Simulation summary

Calculations on TiCaGe2O7 (C2) (ε_biax = +1% in the (001) plane, all other strains zero) with HSE06 yield a calculated E_g (direct) of 4.919 eV, an energy difference ΔE with respect to the unstrained lattice of 2.172 meV atom⁻¹ and an average in-plane stress (tensile positive) of 3.060 GPa. With G0W0+BSE, we obtain for ordered PbHf0.5Ti0.5O3 (P4/mmm) a reflectance R at λ = 589 nm of 19.67 % and a RI at 589 nm of 2.594. Calculations on HfNb2MoC4 (C2/m) (-1.5% uniaxial strain along [001]) with MS-PBEl yield an electronic DOS in a window of about ±0.2 eV centered on the Fermi energy of 0.409 states/eV per atom, an energy difference ΔE with respect to the unstrained lattice of 3.285 meV atom⁻¹ and a stress along the uniaxial loading direction (positive for tension) of -6.216 GPa. Calculations on Ga3Ag7 (C2/m) with SevenNet-0 (machine-learned potential) yield a frequency of the lowest Γ-point optical mode (negative values denote imaginary frequencies) of 24.02 cm^-1. Calculations on delta′-NbN (-1.5% [11-20] uniaxial strain) with optPBE-vdW yield an electronic DOS in a window of about ±0.2 eV centered on the Fermi energy of 0.201 states/eV per atom, a mean carrier speed at the Fermi energy of 4.285 10⁵ m/s, an energy difference ΔE with respect to the unstrained lattice of 3.735 meV atom⁻¹ and a stress along the uniaxial loading direction (positive for tension) of -7.416 GPa. With LAK, we obtain for ordered Sc0.5In2.5BN4 (P3m1) a harmonic average of the effective mass of holes over crystal directions of 0.410 m_0. Calculations on CsCl-type CoSi (FM spin arrangement) with rVV10 yield a formation energy from the elements of -0.30 eV per atom. In experiments on CoSi (FeSi type, P213), the formation enthalpy is -24 kcal/mol. With PBEsol, we obtain for PdMn (P4/mmm) (remark: doubtful: the run may have ended in a false, metastable or unconverged electronic or spin state) an electronic DOS in a window of about ±0.4 eV centered on the Fermi energy of 0.544 states/eV per atom and a maximum site-projected spin moment of 3.637 μ_B. Experimentally, PdMn (CuAuI type, P4/mmm) has an ordered moment of 4.4 μB (for Mn, 298 K, neutron diffraction). With SOGGA, we obtain for FeCaSrBaO6 (P4_2/mmc) a magnetic moment of 0.40 Bohr magnetons per atom. Calculations on C20H12N4S4 (C2/c) (at 1 GPa) with PET-OMat-S+D3(BJ) (machine-learned potential) yield a volume per atom of 10.3 Å³ per atom. Experimentally, C20H12N4S4 (C2/c) at ambient pressure has a volume of 11.37 Å³/atom (293 K, diffraction). With rev-vdW-DF2, we obtain for Ge3PO4F3 (R3) a formation energy from the elements of -2.01 eV per atom. Calculations on ordered SnSe0.5Te0.5 (Pmn2_1) (+1.6% [100] uniaxial strain) with rev-vdW-DF2 yield a calculated energy band gap of 0.33 eV.